DFT results

formula & symmetry & experimental value & functional & remark & formation energy [eV/atom] \\
\hline
L12 Pd$_3$Ti & Pm$\bar{3}$m & Pd3Ti (P63/mmc): formation enthalpy -260 kJ/mol, or -0.6737 eV/atom (powder, direct synthesis calorimetry) & mBEEF & - & -0.73 \\
SnPbLi$_2$ & F$\bar{4}$3m & - & GGA-PBEsol & - & -0.20 \\
RhIrCr$_4$Si$_2$ & P$\bar{4}$m2 & - & PET-OMat-S (machine-learned potential) & - & -0.30 \\
InCuO & P21/m & - & MACE-MPA-0 (machine-learned potential) & doubtful: it relaxed to a cell whose proportions differ from the given one's by over 8% & -0.57 \\
OsRbCsO$_4$ & I$\bar{4}$ & - & BLYP & - & -1.67 \\
ScAg2InS4 & P2/m & - & r2SCAN meta-GGA & - & -0.96 \\
C$_{12}$F$_8$N$_4$S$_2$ & C2/m & - & r²SCAN+D3(BJ) & - & -0.33 \\
K2MnBr4 & I4/mmm & - & MACE-MPA-0 (machine-learned potential) & not the ground state & -1.48 \\